Computed values

As measured, GeO2 (rutile, P42/mnm) at ambient pressure has a band gap of 4.68 eV (10 K, optical absorption). With DFT-r2SCAN, we obtain for β-quartz GeO2 [P6222] (at 3 GPa) a computed band gap of 4.11 eV.

Calculations on 4H-zinc sulfide (+3% shear strain between [11-20] and [1-100]) with MACE-MPA-0 (machine-learned potential) yield an energy difference ΔE with respect to the unstrained lattice of 1.673 meV atom⁻¹ and a tangential stress of 0.886 GPa.

Calculations on PdPt3GeSi [Pmma] with DFT-PBEsol yield an electronic density of states near the Fermi level (within about 0.4 eV) of 0.439 states/eV per atom.

Calculations on In$_3$Cu$_7$ [C2] with PW91+SOC yield a computed band gap of 0.00 eV.

Calculations on ordered Sn$_{0.2}$Ge$_{0.1}$Si$_{0.7}$ [R3m] (-3% biaxial strain in the (0001) plane) with DFT-r2SCAN yield a lattice constant a of 3.899 Å, a c-axis length of 50.10 Å, a ρ of 3.826 g/cm³, an average nearest-neighbour interatomic distance of 2.379 Å, a minimum first-shell distance around Ge of 2.390 Å and a first-shell Ge bond distance (max.) of 2.634 Å.

Calculations on BaCaTi₂O₆ [P4/mmm, no. 123] (+0.5% axial strain in the [110] direction) with DFT-PBEsol yield an electron band mass of 0.56 m0.

Measurements on unstrained Fe0.5Ni0.5 (alloy, Fm-3m) find an ordered moment of 2.6 μB (for Fe, neutron diffraction and magnetometry). Calculations on FeNi [P4/mmm] (on the lattice of FePd) with LDA (VWN) yield an electronic density of states near the Fermi level (within about 0.2 eV) of 0.862 states/eV per atom, a spin polarization near the Fermi level of -55.61 % and a max. atomic spin moment m$_s$ of 2.788 Bohr magnetons.

Calculations on NbTa$_2$P$_3$ [P$\bar{6}$2c] with DFT-PBEsol yield a c$_{33}$ of 284.6 GPa and a c$_{44}$ of 84.09 GPa.

With EAM (force field), we obtain for Co$_3$Fe [Cmmm] (+2.25% uniaxial strain along [001], other dimensions held) an energy difference ΔE with respect to the unstrained lattice of 4.419 meV atom⁻¹ and a uniaxial stress σ (positive in tension) of 5.373 GPa.

Calculations on In$_3$B$_5$N$_8$ [P3m1] with r2SCAN+D3(BJ)-ATM yield an average volume per atom of 11.4 A^3/atom.

Calculations on L10 NiCu [P4/mmm] with revPBE yield an average volume per atom of 11.6 A^3/atom.

Calculations on Ti$_2$PbCaO$_6$ [P4/mmm] (on the lattice of CaPbHf2O6) with DFT-PBEsol (remark: doubtful) yield a m$_h$* (harmonic average over directions) of 1.612 m0.